DFT results

Compound & Symmetry & System & Method & Remark & Volume [Å³ per atom] & experiment \\
\hline
Mn$_4$SnC$_2$As & P$\bar{6}$m2, #187 & - & HSEsol & not the ground state; doubtful & 13.2 & - \\
LaAuSe$_2$ & Pnnm, #58 & - & MACE-MPA-0 (machine-learned potential) & - & 28.8 & - \\
hexagonal Gd$_2$O$_3$ & - & - & rigid-ion Morse (force field) & - & 15.1 & Gd2O3 (Ia-3): volume 15.70 Å³/atom (diffraction) \\
RbHgTlCl$_6$ & P312, #149 & - & PBEsol & - & 32.2 & - \\
S & Cmme, #67 & - & r2SCAN+D3(BJ) & - & 24.2 & S (Fddd): volume 25.52 Å³/atom (diffraction) \\
FeRh$_2$S$_4$ & P$\bar{1}$, #2 & - & PET-OMat-S (machine-learned potential) & - & 16.2 & - \\
In3Ga3NP4As & P1 & - & PET-OMAD-S+D3(BJ) (machine-learned potential) & - & 20.6 & - \\
Cu$_8$Ru & I4/mmm, #139 & - & WC & - & 11.6 & - \\
Hf$_2$PtS$_4$Te$_2$ & P3m1, #156 & - & rev-vdW-DF2 & - & 23.5 & - \\
MgSnCSe & Pmm2 & - & PBEsol & - & 20.6 & - \\
Dy$_3$Zn$_3$Si$_2$Ge & P$\bar{6}$2m, #189 & - & PBEsol & - & 18.8 & - \\
ScO$_2$ & I4$_1$/amd, #141 & - & HSE06 & - & 13.9 & - \\
wolframite-type MgWO$_4$ & - & - & HSE06 & - & 10.9 & volume 10.98 Å³/atom (diffraction) \\
Nb2NiSb & P21/m & - & PET-OMat-S (machine-learned potential) & - & 17.5 & - \\
K2BaCd2Te4 & C2/m & - & MACE-MPA-0+D3(BJ) (machine-learned potential) & - & 37.9 & - \\
Cu$_2$TiN$_2$ & P$\bar{3}$m1, #164 & - & HISS & - & 10.1 & - \\
Pb$_5$S$_2$Se$_2$Te & C2/m, #12 & -0.75% [010] uniaxial strain & r2SCAN & - & 29.3 & - \\
CoPt$_2$Pd$_5$ & I4/mmm, #139 & spin-polarized, FM & r2SCAN & - & 14.7 & - \\
WRu$_3$CoSi$_5$ & P4mm, #99 & - & HSE12s & - & 12.0 & - \\
Hf$_4$O$_4$TeS$_3$ & Pmm2, #25 & - & rev-vdW-DF2 & - & 14.3 & - \\
crystalline borazine (BNH$_2$) & - & - & PET-MAD-S 1.6+D3(BJ) (machine-learned potential) & - & 9.4 & volume 10.14 Å³/atom (diffraction) \\
RbKAuBr4 & Pmmm & - & r2SCAN & - & 36.0 & - \\
Ti$_2$Co$_2$SiGe & Pmc2$_1$, #26 & Pmc21 ordered phase, 25% dissimilar pairs & PBEsol & - & 13.0 & - \\
GeSi$_4$C$_4$Sn & Cm, #8 & - & r2SCAN & - & 13.0 & - \\
InBi$_2$Te$_4$ & R3m, #160 & R3m ordered phase, 30% dissimilar pairs & rev-vdW-DF2 & - & 33.5 & - \\
Pb$_5$CdSeTe$_5$ & P3m1, #156 & - & PBEsol & - & 31.4 & - \\
Fe$_2$Pd$_2$Ni$_5$ & C2/m, #12 & under biaxial strain of -1.5% in the (010) plane & SevenNet-l3i5 (machine-learned potential) & - & 12.1 & - \\
NiPd$_2$Fe & P4/mmm, #123 & under biaxial strain of +2% in the (001) plane & PBEsol & - & 13.1 & - \\
ZrGa$_6$ & Fm$\bar{3}$m, #225 & - & r2SCAN & - & 18.6 & - \\
zinc metaborate (ZnB2O4) & I4/m, No. 87 & - & MACE-MPA-0 (machine-learned potential) & - & 10.5 & - \\
Ba$_5$Sb$_2$OSe & P4/mmm, #123 & - & HSE06 & - & 37.1 & - \\
orthorhombic AgCNS & Pnnm, #58 & -1% [001] uniaxial strain & r2SCAN & - & 19.9 & unstrained AgCNS (Pnnm): volume 20.16 Å³/atom (diffraction) \\